{"compound": "CuAl₃P₂Se₂", "space_group": "P4̄m2, no. 115", "system": "-1% (001) biaxial strain", "method": "HSE06 hybrid DFT", "calculated smallest direct gap [eV]": 1.971}
{"compound": "CsBr₃", "space_group": "P1̄, no. 2", "method": "B1WC", "calculated band gap [eV]": 2.72}
{"compound": "Ga₅PAs₄", "space_group": "I4̄, no. 82", "method": "GW (G₀W₀@HSE06)", "calculated smallest direct gap [eV]": 1.976, "measured": "GaP0.2As0.8 (alloy, F-43m): band gap = 1.67 eV (polycrystal, 1e+17 carriers per cm³, 300 K, direct, electroreflectance)"}
{"compound": "V₄GaC₂P", "space_group": "P6̄m2, no. 187", "method": "DFT (PBEsol)", "density of states within about 0.2 eV of the Fermi level [states/eV per atom]": 0.501, "shear modulus (Hill average) [GPa]": 142.3, "Young's modulus (Hill average) [GPa]": 348.2, "elastic constant C11 [GPa]": 369.1, "elastic constant C12 [GPa]": 96.53, "elastic constant C13 [GPa]": 152.0}
{"compound": "Pb₂Sn₂SeS₂Te", "space_group": "Pmmm, no. 47", "method": "MACE-MPA-0 (machine-learned potential)", "volume [Å³/atom]": 29.0}
{"compound": "BaVO2", "space_group": "R-3m", "method": "CHGNet 0.3.0 (machine-learned potential)", "remark": "not the ground state", "bulk modulus [GPa]": 97}
{"compound": "Hf₂ZrNbN₄", "space_group": "P6̄m2, no. 187", "method": "r2SCAN+D3(BJ)-ATM+SOC", "energy of formation [eV/atom]": -1.75}
{"compound": "ZnSnS2", "space_group": "Pmc21", "method": "rVV10", "density of states within about 0.4 eV of the Fermi level [states/eV per atom]": 0.030, "shear modulus (Hill average) [GPa]": 14.50, "Young's modulus (Hill average) [GPa]": 35.98, "highest zone-centre vibration of the computed cell [cm⁻¹]": 309.4, "Poisson's ratio (Hill average)": 0.240}
{"compound": "LaZrZn₂Sb₂", "space_group": "P3̄m1, no. 164", "method": "HSE06 hybrid DFT", "calculated band gap [eV]": 0.00}
{"compound": "anticotunnite Li₂O", "method": "DFT (PBEsol)", "calculated band gap [eV]": 5.66, "measured": "Li2O (Fm-3m): band gap = 8.0 eV"}
{"compound": "Ti2Mg", "space_group": "C2/m", "method": "AM05", "remark": "doubtful: the average over energy may be far from the value at the Fermi level itself, and can even change the other way", "density of states within about 0.4 eV of the Fermi level [states/eV per atom]": 0.753}
{"compound": "RbLi2SbBr6", "space_group": "R-3", "system": "-1.6% biaxial strain in the (0001) plane", "method": "MS2", "calculated band gap [eV]": 3.19}
{"compound": "V2O5", "space_group": "P-1", "system": "-2% uniaxial strain along [100]", "method": "DD-r2SCANH", "calculated band gap [eV]": 3.62, "measured": "unstrained V2O5 (orthorhombic, Pmmn): optical gap = 2.2 eV (single crystal, optical absorption edge)"}
{"compound": "InAlSe₂", "space_group": "C2/m, no. 12", "system": "in the InAlS₂ lattice", "method": "DFT (PBEsol)", "remark": "without LO-TO splitting", "top optical phonon [cm-1]": 474}
{"compound": "MoNi4", "space_group": "I4/m", "system": "+3% biaxial strain in the (001) plane", "method": "HISS", "calculated band gap [eV]": 0.00, "measured": "unstrained MoNi4 (I4/m): band gap = 0 eV (metallic, no gap)"}
{"compound": "NiCu₃Ag₂", "space_group": "P3̄m1, no. 164", "method": "PET-OMat-S (machine-learned potential)", "volume [Å³/atom]": 13.7}